Computed values

- NbW3Ti2C6 (space group C2/m), (010) surface, 9.2 Å film: DFT-PBEsol density of states within about 0.2 eV of the Fermi energy 0.420 states/eV per atom
- tantalum nitride (TaN) (space group P-62m, hexagonal), (10-10) surface plane, 16.5 Å film: AM05 (remark: doubtful: the k-mesh, or the interpolation on it, may be too coarse) density of states within about 0.2 eV of the Fermi energy 0.248 states/eV per atom
- VS2 (space group P-3m1): PBE+D3(BJ) density of states within about 0.2 eV of the Fermi energy 0.687 states/eV per atom, ⟨v_F⟩ 3.398 10⁵ m/s
- GeTiY (space group P4/nmm, tetragonal), (100) surface plane, 6.0 Å film: DFT-PBEsol density of states within about 0.2 eV of the Fermi energy 1.478 states/eV per atom
- S2Se2SnTi (space group Cm, monoclinic), nanosheet, 2 layers: DFT (LDA) density of states within about 0.2 eV of the Fermi energy 0.230 states/eV per atom
- titanium monosilicide (TiSi) (space group Cmmm, orthorhombic), (100) surface plane, 9.1 Å film: DFT-PBEsol density of states within about 0.2 eV of the Fermi energy 0.839 states/eV per atom
- titanium nitride (TiN): WC density of states within about 0.2 eV of the Fermi energy 0.406 states/eV per atom, ⟨v_F⟩ 7.276 10⁵ m/s
- Fe3Sn (space group P63/mmc, hexagonal): DFT (r2SCAN) density of states within about 0.2 eV of the Fermi energy 0.544 states/eV per atom, spin polarization near E_F -27.56 %, largest local magnetic moment (spin contribution) 2.636 Bohr magnetons [experiment: ordered moment = 2.27 μB (single crystal, for Fe, 2 K, SQUID saturation magnetisation per Fe)]
- Al4Cu (space group C2/m, monoclinic), (001) surface plane, 17.8 Å film: DFT-PBE density of states within about 0.2 eV of the Fermi energy 0.356 states/eV per atom
- Ge3C (space group P3m1), (11-20) surface, 9.0 Å film: DFT-PBE density of states within about 0.2 eV of the Fermi energy 0.176 states/eV per atom
- CMoN2Nb2 (space group P-6m2, hexagonal), (11-20) surface plane, 8.9 Å film: DFT (r2SCAN) density of states within about 0.2 eV of the Fermi energy 0.451 states/eV per atom
- B1 scandium monoselenide: rSCAN density of states within about 0.2 eV of the Fermi energy 0.568 states/eV per atom, ⟨v_F⟩ 6.955 10⁵ m/s
- Nb3Te4 (space group P63/m), (0001) surface, 7.3 Å film: DFT (r2SCAN) density of states within about 0.2 eV of the Fermi energy 0.594 states/eV per atom
- NiRuSi2 (space group P4/mmm, tetragonal): DFT-PBEsol density of states within about 0.2 eV of the Fermi energy 0.341 states/eV per atom, ⟨v_F⟩ 4.779 10⁵ m/s
- Ge2LaTi (space group Cmcm, orthorhombic): DFT (r2SCAN) density of states within about 0.2 eV of the Fermi energy 0.605 states/eV per atom
- HfSe6Sn2 (space group C2/m, monoclinic): PBE+D3(BJ) (remark: doubtful) density of states within about 0.2 eV of the Fermi energy 0.126 states/eV per atom